Simulation summary

Ti4CN3 [Cmmm], -0.8% biaxial strain in the (010) plane by DFT (PBEsol) -> d_max from C to its first coordination shell 2.100 Å, strain component in the direction normal to (010) 0.318 %
titania [No. 154], ε_biax = +1.5% in the (0001) plane, all other strains zero by DFT (PBEsol) -> energy relative to the unstrained structure 3.839 meV atom⁻¹, half-trace of the in-plane stress tensor (compression negative) 2.370 GPa
MoSSe, sheet, uniaxial strain of +2% in the sheet plane, transverse to the shortest primitive vector by HSE06 hybrid DFT -> calculated lowest direct band-gap energy E_dir 2.083 eV
LiNi3Cu3Sn [No. 38] by SevenNet-0 (machine-learned potential) -> volume per atom 12.5 A^3/atom
YVO2Se2 [No. 115], 1.5 GPa by MACE-MPA-0 (machine-learned potential) (remark: doubtful: it relaxed to a cell whose proportions differ from the given one's by over 8%) -> volume per atom 21.4 A^3/atom
B2 RuAl [Pm-3m], on the lattice of RuGa by PET-MAD-S 1.6 (machine-learned potential) (remark: without LO-TO splitting) -> maximum zone-center phonon frequency (no LO-TO splitting) 308 1/cm
CoCu2Al3 [P4/mmm] by PET-OMat-S (machine-learned potential) (remark: without LO-TO splitting) -> maximum zone-center phonon frequency (no LO-TO splitting) 367 1/cm
GaScN2 [No. 8] by r2SCAN meta-GGA -> harmonic average of the effective mass of holes over crystal directions 1.711 m0
SiC [P63/mmc] by revPBE -> density of states within about 0.2 eV of the Fermi energy 0.114 states/eV per atom
PtPdGeSi [No. 26] by SevenNet-0 (machine-learned potential) -> wavenumber of the lowest-lying optical phonon at the Brillouin zone centre (negative if imaginary) 23.65 1/cm
Ag6S2HCl [No. 5] by DFT (PBE) -> average electron effective mass 0.31 m0
MgSn3O4 [No. 38] by HSE06 hybrid DFT (remark: doubtful: the cells may differ in a second way, such as a distortion that only some of them made, so their differences needn't come from the stated change) -> calculated bandgap energy 1.18 eV
Fe3CoPt4Ni4 [No. 25] by DFT (PBE) -> net magnetic moment μ 1.25 μB/atom
NbWS2Se2 [No. 187] by optB88-vdW -> volume per atom 20.5 A^3/atom
TaNb3As2P2 [No. 25], under uniaxial strain of +1.2% in the [001] direction by AM05 -> density of states within about 0.2 eV of the Fermi energy 0.173 states/eV per atom, energy relative to the unstrained structure 1.372 meV atom⁻¹, stress along the uniaxial loading direction (positive for tension) 2.253 GPa
ZrMoSe4 [P-6m2] by rev-vdW-DF2 -> volume per atom 22.8 A^3/atom
Ga2B3N4As [No. 44] by DFT-LDA -> average electron effective mass 0.44 m0
MnPtAgPb [P-43m] by DFT (PBEsol) -> formation energy per atom 0.13 eV/atom
Nb2CrFe [No. 123] by SevenNet-0 (machine-learned potential) -> second-order elastic constant C11 345.6 GPa, second-order elastic constant C12 160.0 GPa, second-order elastic constant C13 161.4 GPa, second-order elastic constant C33 334.4 GPa, second-order elastic constant C44 -34.91 GPa
magnesium telluride [No. 194], 8 GPa by GW (G0W0 from PBE) -> calculated lowest direct band-gap energy E_dir 1.715 eV [experimental value: MgTe (F-43m) at ambient pressure: band gap = 3.5 eV (quoted in the Experimental column of Table 1)]
CrFeAs2 [No. 164] by DFT-LDA -> density of states within about 0.2 eV of the Fermi energy 0.709 states/eV per atom, mean Fermi velocity ⟨vF⟩ 3.150 10⁵ m/s, spin polarization near the Fermi level 34.11 %, maximum spin magnetic moment on a single atom 2.247 μB
YSc6InN8 [C2/m] by WC -> calculated lowest direct band-gap energy E_dir 0.344 eV
WMo3S8 [No. 25] by r2SCAN+rVV10 -> volume per atom 18.1 A^3/atom
LiCuCl2 [No. 123] by SevenNet-l3i5 (machine-learned potential) (remark: without LO-TO splitting) -> maximum zone-center phonon frequency (no LO-TO splitting) 236 1/cm